First-principles data

Formula & Symmetry & Case & Theory & Remark & Result & measured \\
\hline
orthorhombic AgCu2Ti3 & Pmmn, #59 & - & PW91 & - & computed band gap 0.0 eV & - \\
monoclinic TaNO & C2/m, #12 & +1.6% uniaxial deformation along [100] & RPBE & doubtful & mean electron mass 0.81 m_e & - \\
trigonal Ga3InS4 & P3m1, #156 & -3% uniaxial deformation along [1-100] & LDA & - & energy relative to the unstrained cell 5.958 meV/atom; uniaxial stress, positive in tension -2.966 GPa & - \\
sphalerite-type CdTe & - & biaxially strained by -2% in the (001) plane & PBEsol & - & density 5.906 g/cm³; mean distance to the nearest neighbour 2.800 Å; shortest distance from Cd to its first shell of neighbours 2.800 Å; longest distance from Cd to its first shell of neighbours 2.800 Å; strain normal to the (001) plane 2.675 % & unstrained CdTe (zincblende, F-43m): density = 5.87 g/cm³ \\
hexagonal InBNAs & P-6m2, #187 & - & PBE+D3(BJ) & - & volume 18 Å³/atom & - \\
tetragonal BiMnRb & P4/nmm, #129 & - & r²SCAN & - & lattice constant a 4.839 Å; lattice constant c 8.671 Å; density 5.714 g/cm³; mean distance to the nearest neighbour 3.166 Å & a = 4.785 Å (powder, 4.2 K, neutron diffraction) \\
AuGaSSe & Cm & - & PBEsol+D3(BJ) & - & mean Fermi velocity 2.670 10⁵ m/s & - \\
trigonal Al2InP2As & P3m1, #156 & - & PBEsol0 & - & computed band gap 2.0 eV & - \\